DFT results

[HSE06] BiRuO₄ (P2/c): calculated energy gap = 1.16 eV
[r²SCAN+U] Fe₃RhO₆ (Pna2₁): calculated energy gap = 1.48 eV
[HSE06] NaBaBO₃ (C2/m): calculated energy gap = 5.53 eV
[HSE06] AsSeS (C2/m): calculated energy gap = 0.56 eV
[HSE06] cuprous ferrite (CuFeO₂) (Pna2₁): calculated energy gap = 1.87 eV [experiment: CuFeO2 (delafossite, R-3m): band gap = 1.5 eV]
[r²SCAN] Na2WSe3S (Pnma), no spin: calculated energy gap = 1.64 eV
[HSE06] Cs₅Ag₅ZnAs₄ (P2/m): calculated energy gap = 2.13 eV
[HSE06] GeO2 (C2/m): calculated energy gap = 4.12 eV [experiment: GeO2 (rutile, P42/mnm): band gap = 4.68 eV]
[HSE06] Li₅Cu₁₄Au₄As₂Cl₃ (P4/mmm): calculated energy gap = 0.00 eV
[r²SCAN+rVV10] CrNbRuSe₆ (P1): calculated energy gap = 0.00 eV
[r²SCAN] TiGe5 (P21/m): calculated energy gap = 0.00 eV
[r²SCAN] La₂In₃N₅ (Pmn2₁): calculated energy gap = 0.00 eV
[HSE06] Zr₃Ta₂Ga₂Si (Cmcm): calculated energy gap = 0.00 eV
[r²SCAN+rVV10] CuTiSbS4 (Pnma): calculated energy gap = 0.00 eV
[HSE06] RbGdCdSe₃ (Cmcm): calculated energy gap = 3.00 eV
[r²SCAN+rVV10] Ag₂ScSbO₅ (C2): calculated energy gap = 1.04 eV
[vdW-DF3-opt2] MnTa₇Nb₈S₈ (P4mm): calculated energy gap = 0.00 eV
[r²SCAN+rVV10] Bi₂SnO₄ (P1): calculated energy gap = 0.86 eV
[HSE06] MgPdTe (F-43m): calculated energy gap = 0.00 eV
[r²SCAN+rVV10] Sb₂SiS₆ (P2/c): calculated energy gap = 1.79 eV
[HSE06] NiTiB₆N₆F₆ (P312): calculated energy gap = 1.69 eV
[r²SCAN+U] SrLaMnRhO₆ (R3): calculated energy gap = 0.38 eV
[r²SCAN] Zr₂IrSn (Fm3̄m): calculated energy gap = 0.00 eV
[HSE06] AgHg₂GaS₄ (I4̄): calculated energy gap = 1.11 eV
[r²SCAN] CdCoCr4S8 (F-43m): calculated energy gap = 1.02 eV
[r²SCAN] Zn₃InGaN₄ (P1): calculated energy gap = 0.10 eV
[HSE06] La₂MgSiO₆ (R3̄): calculated energy gap = 5.42 eV
[r²SCANh] ordered GeSe₀.₇₅S₀.₂₅ (Pmn2₁): calculated energy gap = 1.33 eV [experiment: GeSe0.75S0.25 (alloy, Pnma): band gap = 1.27 eV (nanostructure, diffuse reflectance)]
[HSE06] Be₃Zn₃P₄ (Pmm2): calculated energy gap = 1.32 eV
[HSE06] ZrO2 (P42/nmc): calculated energy gap = 5.71 eV [experiment: band gap = 5.8 eV (tetragonal)]
[r²SCAN+U] nickel tungstate (NiWO₄) (P312): calculated energy gap = 2.53 eV [experiment: NiWO4 (P2/c): optical gap = 3.0 eV (from a Tauc plot that assumes an indirect gap, at room temperature, by optical absorption, on a platelet of compacted powder)]
[r²SCAN] SrCaAgF₅ (Pnma): calculated energy gap = 3.15 eV